First-principles data

Sr2CoGe (R3m), +2% uniaxial strain along [0001], other dimensions held | SG4 | density of states within about 0.2 eV of the Fermi level: 1.027 states/eV per atom | energy relative to the unstrained cell: 1.197 meV/atom | uniaxial stress, positive in tension: 0.717 GPa
AuCuO2 (R-3m) | PBEsol | calculated band gap: 0.00 eV
TiCoSi (Pnma), under uniaxial strain of +1% in the [100] direction | r2SCAN | longest distance from Ti to its first shell of neighbours: 3.218 Å | mean transverse strain: -0.250 %
Cr4AgHgSe8 (F-43m) | HSE06 | calculated band gap: 0.00 eV
Gd2CN2O2 (P-3m1), (0001) in-plane biaxial strain of +1.6% | r2SCAN | volume: 14.8 Å³/atom
wurtzite HgTe (P63mc) | r2SCAN | volume: 35.6 Å³/atom; vs observed: HgTe (F-43m): volume = 33.70 Å³/atom (diffraction)
In2Ga5P6Sb (R3m), +2.25% biaxial strain in the (0001) plane | r2SCAN | volume: 23.7 Å³/atom
NiGeF4 (C2/c) | PBEsol | lowest optical phonon at the zone centre (negative if imaginary): -118.8 cm⁻¹
RbNiO6I (P312) | HSE06 | calculated smallest direct gap: 3.235 eV
Mg2Cu (P-3m1) | MS1 | density of states within about 0.2 eV of the Fermi level: 0.358 states/eV per atom
CdSn5Te6 (C2/m), (001) in-plane biaxial strain of +2% | MACE-MPA-0 (machine-learned potential) | energy relative to the unstrained cell: 4.157 meV/atom | mean in-plane stress, positive in tension: 1.028 GPa
Ru4Cu (Immm), (001) in-plane biaxial strain of +1.2% | r2SCAN | density of states within about 0.2 eV of the Fermi level: 1.043 states/eV per atom | energy relative to the unstrained cell: 6.681 meV/atom | mean in-plane stress, positive in tension: 6.527 GPa
Pu2Rh2In (P4/mbm), uniaxial [100] strain of +2.4%, laterally clamped | HSE06 | calculated band gap: 0.00 eV
TeAsCl (P3m1) | PBEsol+D3 | elastic constant C33: 52.95 GPa | elastic constant C44: 27.16 GPa | Poisson's ratio (Hill average): 0.261
Ag2MgC2O6 (R-3) | r2SCAN | density: 4.934 g/cm³ | mean distance to the nearest neighbour: 1.562 Å | lattice constant a: 4.973 Å | lattice constant c: 16.97 Å | mean distance from the Ag site to its 6 nearest neighbours: 2.550 Å
W3B4 (Immm) | r2SCAN | density: 14.64 g/cm³ | mean distance to the nearest neighbour: 2.028 Å | lattice constant a: 3.067 Å | lattice constant b: 3.160 Å | lattice constant c: 13.92 Å | mean distance from the W site to its first shell of neighbours: 2.363 Å